Calculations on D022 niobium trialuminide with DFT (PBE) (remark: without LO-TO splitting) yield a maximum zone-center phonon frequency (no LO-TO splitting) of 349 cm⁻¹.
Calculations on Sc2InN3 (space group Immm) with DFT-LDA (remark: without LO-TO splitting) yield a maximum zone-center phonon frequency (no LO-TO splitting) of 563 cm⁻¹.
With PET-OMat-S (machine-learned potential), we obtain for ordered Zr0.25Hf0.75Si (space group Pmm2) (remark: doubtful: it relaxed to a cell whose proportions differ from the given one's by over 8%; without LO-TO splitting) a maximum zone-center phonon frequency (no LO-TO splitting) of 346 cm⁻¹.
With PET-OMat-S (machine-learned potential), we obtain for CuPt-ordered In0.5Ga0.5Sb (-1.5% (0001) biaxial strain) (remark: without LO-TO splitting) a maximum zone-center phonon frequency (no LO-TO splitting) of 197 cm⁻¹.
Calculations on monoclinic hafnium oxide (space group P21/c) with DFT-LDA (remark: without LO-TO splitting) yield a maximum zone-center phonon frequency (no LO-TO splitting) of 783 cm⁻¹. When it is measured, the highest zone-centre phonon is 773 cm⁻¹ (Raman scattering).
Calculations on PbSi5C5Sn (space group Pm) with SevenNet-l3i5 (machine-learned potential) (remark: without LO-TO splitting) yield a maximum zone-center phonon frequency (no LO-TO splitting) of 934 cm⁻¹.
With PET-OMat-S (machine-learned potential), we obtain for ordered Ga0.5Al0.5As0.5Sb0.5 (space group R3m) (uniaxial [0001] strain of +1%) (remark: without LO-TO splitting) a maximum zone-center phonon frequency (no LO-TO splitting) of 312 cm⁻¹.
Calculations on NaCo4Sb12 (space group Im-3) with PET-OMat-S (machine-learned potential) (remark: without LO-TO splitting) yield a maximum zone-center phonon frequency (no LO-TO splitting) of 240 cm⁻¹.
With GFN1-xTB (tight binding), we obtain for a two-dimensional crystal of MoSSe (remark: without LO-TO splitting) a maximum zone-center phonon frequency (no LO-TO splitting) of 374 cm⁻¹.
With MACE-MPA-0 (machine-learned potential), we obtain for ordered Sn0.5Si0.5C (space group P3m1) (remark: without LO-TO splitting) a maximum zone-center phonon frequency (no LO-TO splitting) of 705 cm⁻¹.
Calculations on AuAg2Sb2 (space group Aea2) with PET-OMAD-S (machine-learned potential) (remark: without LO-TO splitting) yield a maximum zone-center phonon frequency (no LO-TO splitting) of 174 cm⁻¹.
Calculations on rock-salt zirconium nitride (under an applied pressure of 7.5 GPa) with AM05 (remark: without LO-TO splitting) yield a maximum zone-center phonon frequency (no LO-TO splitting) of 527 cm⁻¹.
With optB88-vdW, we obtain for InTe (space group C2/m) (remark: without LO-TO splitting) a maximum zone-center phonon frequency (no LO-TO splitting) of 175 cm⁻¹.
Calculations on Hf4W3 (space group Imm2) with PET-OMat-S (machine-learned potential) (remark: without LO-TO splitting) yield a maximum zone-center phonon frequency (no LO-TO splitting) of 170 cm⁻¹.
With r2SCAN meta-GGA, we obtain for ordered LiCl0.5Br0.5 (space group P3m1) ((0001) biaxial strain, ε_∥ = +2%, ε_⊥ = 0) (remark: without LO-TO splitting) a maximum zone-center phonon frequency (no LO-TO splitting) of 351 cm⁻¹.
With DFT-LDA, we obtain for ordered GeZr0.5Ti0.5O3 (space group P4mm) (remark: without LO-TO splitting) a maximum zone-center phonon frequency (no LO-TO splitting) of 899 cm⁻¹.